First-principles data

PET-OMAD-S (machine-learned potential) gives rhombohedral Sb a V/N of 29.8 Å3/atom. Experimentally, it has a volume of 29.96 Å³/atom (4 K, diffraction).

r²SCAN gives orthorhombic Ba₂SiO₄ (space group Pnma, no. 62) a V/N of 16.0 Å3/atom. As measured, it has a volume of 15.84 Å³/atom (diffraction).

PBE+U predicts that triclinic La₃Sb₃V₂O₁₄ (space group P1, no. 1) has a V/N of 13.7 Å3/atom.

GFN1-xTB (tight binding) gives tetragonal ordered Ga₀.₅Al₀.₅P (space group P-4m2, no. 115) (ε_biax = +0.5% in the (001) plane) a V/N of 22.1 Å3/atom.